Calculated properties

SrNi2V2O8 [#148]
functional: r²SCAN+U
elastic stiffness constant C11: 187 GPa
elastic stiffness constant C12: 86.5 GPa
elastic stiffness constant C13: 53.4 GPa
elastic stiffness constant C33: 85.9 GPa
elastic stiffness constant C44: 48.6 GPa
elastic stiffness constant C14: -4.7 GPa

ScIr2Al [#225]
functional: r²SCAN
remark: metallic, and in good metals electrons carry most of the heat
bulk/shear modulus ratio: 1.78
longitudinal wave velocity: 5.41 km/s
S-wave velocity V_S: 3.07 km/s
mean sound speed: 3.41 km/s
T_D: 413 K
minimum lattice thermal conductivity: 1.1 W m-1 K-1

Cs8As2Se [#71]
functional: r²SCAN+rVV10 shifted to the HSE06 gap
static index of refraction (electronic only): 2.47
clamped-ion dielectric permittivity ε(∞): 6.11
real part of the complex refractive index at 589 nm: 2.87
birefringence Δn at long wavelengths: 0.093
birefringence (λ = 589 nm): 0.757
optical absorption edge at 1 μm⁻¹ (direct transitions only): 1.54 eV

SrFeRuGe2 [I-4m2]
functional: r²SCAN
Sr 4d projected DOS at the Fermi level (states/eV per Sr atom): 0.18
Fe 3d projected DOS at the Fermi level (states/eV per Fe atom): 0.67
Ru 4d projected DOS at the Fermi level (states/eV per Ru atom): 0.58
Ge 4s projected DOS at the Fermi level (states/eV per Ge atom): 0.022
Ge 4p projected DOS at the Fermi level (states/eV per Ge atom): 0.16

La2Au4Ga3Si [P-4m2]
functional: r²SCAN
energy width ΔE of the hyperbolic window: 0.00 eV
absorptive part ε_2 of the interband dielectric function averaged from 800 to 2500 nm: 31

Fe2Ni3Zn [P4/mmm]
functional: r²SCAN
G-modulus: 81.5 GPa
modulus of elasticity in tension: 213 GPa
Poisson ratio (ν): 0.31
theoretical density: 8.64 g/cm³
bulk modulus −V(∂P/∂V): 184 GPa
universal anisotropic index: 1.0

C8H24N6NiO4 [P-1]
functional: r²SCAN+rVV10
V/N: 7.9 Å³ per atom
expt.: volume = 8.43 Å³/atom (296 K, diffraction)

Na2BiInBr6 [#146]
functional: r²SCAN+rVV10
ΔH_f: -1.17 eV per atom